We ran M08-HX on monoclinic CdZn5O6 (Pm, No. 6) and found that its calculated largest gap near EF is 5.250 eV and its calculated HOMO-LUMO gap is 5.250 eV.

When Se replacing Te (SeTe) (next to 2 Hg and 2 Mg) in monoclinic MgHg2Te3 (Cm, No. 8) (1 in 18) is calculated with GW (G0W0@r²SCAN), the calculated largest gap near EF is 0.994 eV and the calculated HOMO-LUMO gap is 0.994 eV.

We ran optB86b-vdW on the neutral Cd self-interstitial (Cd_i) in tetragonal MgCd2ZnSe4 (P-42m, No. 111) (32-atom cell) (remark: doubtful) and found that its calculated largest gap near EF is 0.737 eV.

We ran hybrid DFT (HSE06) on Hg replacing Ga (HgGa) in α-copper gallium oxide (14.3% Hg) and found that its calculated largest gap near EF is 1.417 eV, its calculated HOMO-LUMO gap is 0.000 eV, its net spin magnetisation per cell is 1 Bohr magnetons and its largest atomic spin magnetic moment is 0.181 Bohr magnetons. Experiment gives undoped CuGaO2 (R-3m) a band gap of 2.55 eV (powder, optical absorption).

We ran hybrid DFT (HSE06) on a neutral P vacancy (VP) (next to 3 Al and 1 In) in triclinic In4Al3P2As5 (P1, No. 1) (28-atom cell) (remark: doubtful: the run may have ended in a false, metastable or unconverged electronic or spin state) and found that its calculated largest gap near EF is 0.622 eV, its calculated HOMO-LUMO gap is 0.000 eV, its net spin magnetisation per cell is 0.000 Bohr magnetons and its largest atomic spin magnetic moment is 0.000 Bohr magnetons.

When Sn substituting for Pb in MgPbF6 (R-3) (1 in 4) is calculated with hybrid DFT (HSE06), the calculated largest gap near EF is 5.615 eV and the calculated HOMO-LUMO gap is 5.615 eV.

We ran DFT (r2SCAN) on a neutral N vacancy (VN) (site 5 of 5) in orthorhombic Sc7InN8 (Pmmm, No. 47) (32-atom cell) and found that its calculated largest gap near EF is 0.232 eV and its calculated HOMO-LUMO gap is 0.000 eV.

We ran DFT (LDA) on cubic barium aluminum tantalate (Fm-3m, No. 225) and found that its calculated largest gap near EF is 3.528 eV and its calculated HOMO-LUMO gap is 3.528 eV.

When Ti replacing Ta (TiTa) in orthorhombic LaLu2TaO7 (Cmcm, No. 63) (1 in 4) is calculated with hybrid DFT (HSE06), the calculated largest gap near EF is 4.385 eV, the calculated HOMO-LUMO gap is 0.000 eV, the net spin magnetisation per cell is 1 Bohr magnetons and the largest atomic spin magnetic moment is 0.149 Bohr magnetons.

When CsK2CdF5 (Immm) is calculated with DFT-PBEsol, the calculated largest gap near EF is 4.345 eV and the calculated HOMO-LUMO gap is 4.345 eV.

We ran DD-RSH-CAM on a neutral O vacancy (VO) (6-fold site) in orthorhombic CaZnO2 (Pnma, No. 62) (32-atom cell) and found that its calculated largest gap near EF is 3.467 eV and its calculated HOMO-LUMO gap is 3.467 eV.

When tetragonal Al7As5Sb2 (I-4m2, No. 119) is calculated with SCAN, the calculated largest gap near EF is 1.282 eV and the calculated HOMO-LUMO gap is 1.282 eV.

We ran HISS on monoclinic Ba4Bi2O (P21/m, No. 11) and found that its calculated largest gap near EF is 1.174 eV and its calculated HOMO-LUMO gap is 1.174 eV.

We ran DD-r²SCANH on In substituting for Ga (next to 3 N and 1 P) in Ga3N2P (R3) (1 in 24) and found that its calculated largest gap near EF is 1.273 eV and its calculated HOMO-LUMO gap is 1.273 eV.

We ran rev-vdW-DF2 on monoclinic W2Mo2S5Te3 (Pm, No. 6) and found that its calculated largest gap near EF is 0.552 eV and its calculated HOMO-LUMO gap is 0.552 eV.

When triclinic In2Al5GeSb6 (P1, No. 1) (middle pair) is calculated with DFT-PBEsol (remark: doubtful: the cells may differ in a second way, such as a distortion that only some of them made, so their differences needn't come from the stated change), the calculated largest gap near EF is 0.684 eV.